Simulation summary

Calculations on AlO$_{20}$Ti$_5$WZr$_3$ (space group P$\bar{1}$) with DD-r2SCANH with spin-orbit coupling yield an excess of the least direct gap over the band gap by DD-r2SCANH of 0.15 eV. Calculations on a (110) slab of PS$_2$SeTl (space group Immm) with the study of adsorption in HSE06 (starting from r2SCAN+rVV10's structures) yield an adsorption energy of CO by HSE06 of -0.03 eV. As measured, PdTe2 (P-3m1) has a volume of 23.90 Å³/atom (113 K, diffraction). With rev-vdW-DF2, we obtain for merenskyite (palladium ditelluride) a volume of 25 Å³/atom. With HSE06, we obtain for As$_2$B$_9$KP$_8$ (space group C222) a theoretical band gap of 1.2 eV. Calculations on Ga$_3$N$_3$OZn (space group P1) with r2SCAN yield a net moment of 0.0 μB/atom. With r2SCAN, we obtain for a (112) slab of intermetallic SrCu$_6$In$_6$ (space group Immm) a surface energy of 0.9 J/m2. In experiments on AlN (phase not stated), the band gap is 6.2 eV (extrapolated to 0 K, Varshni fit). With HSE06, we obtain for AlN (aluminium nitride) (space group Pbam) a theoretical band gap of 5.4 eV. Calculations on B$_2$CaGeO$_6$ (space group R$\bar{3}$) with r2SCAN yield a bulk modulus of 143 GPa.